Within r2SCAN meta-GGA, rock-salt TaC (space group Fm-3m, No. 225) (+3.6% uniaxial strain along [001]) is found to have a V/N of 11.4 Å³/atom. When unstrained TaC (Fm-3m) is measured, the volume is 11.04 Å³/atom (diffraction).
tetragonal GaScInN3 (gallium scandium indium nitride) (space group I4mm, No. 107) was studied in GGA-PBEsol, where its V/N equals 11.2 Å³/atom.
Within DFT-LDA, zinc-blende CdS (+1.5% biaxial strain in the (110) plane) is found to have a V/N of 24.4 Å³/atom. In experiments on unstrained CdS (F-43m), the volume is 24.81 Å³/atom (diffraction).
tetragonal Ga3PAs2 (space group I-4m2, No. 119) was studied in MACE-MPA-0 (machine-learned potential), where its V/N equals 22.7 Å³/atom.
Within r2SCAN meta-GGA, cubic intermetallic TaAg3 (space group Pm-3m, No. 221) is found to have a V/N of 17.6 Å³/atom.
Within GGA-PBEsol, antifluorite Na2O is found to have a V/N of 14.2 Å³/atom. In the lab, it shows a volume of 14.25 Å³/atom (diffraction).
Within PET-OMat-S (machine-learned potential), hexagonal intermetallic NiAg3 (space group P-6m2, No. 187) is found to have a V/N of 16.0 Å³/atom.
Within PBEsol+D3(BJ), cubic K3Sb (space group Fm-3m) is found to have a V/N of 33.7 Å³/atom. When it is measured, the volume is 38.29 Å³/atom (diffraction).
Within GGA-PBEsol, Pd2Si (space group P-62m) is found to have a V/N of 13.9 Å³/atom. As measured, Pd2Si (P-62m) has a volume of 13.94 Å³/atom (diffraction).
Within GGA-PBEsol, 2H-AlN (at 4 GPa) is found to have a V/N of 10.3 Å³/atom. Measurements on AlN (P63mc) at ambient pressure find a volume of 10.43 Å³/atom (diffraction).
Within PET-OMat-S (machine-learned potential), tetragonal MgCd2S3 (magnesium cadmium sulfide) (space group I-4m2, No. 119) is found to have a V/N of 25.1 Å³/atom.
ε-ZrH2 (space group I4/mmm) (-2.4% uniaxial strain along [100]) was studied in r2SCAN meta-GGA, where its V/N equals 9.1 Å³/atom. In the lab, unstrained ZrH2 (I4/mmm) shows a volume of 9.25 Å³/atom (diffraction).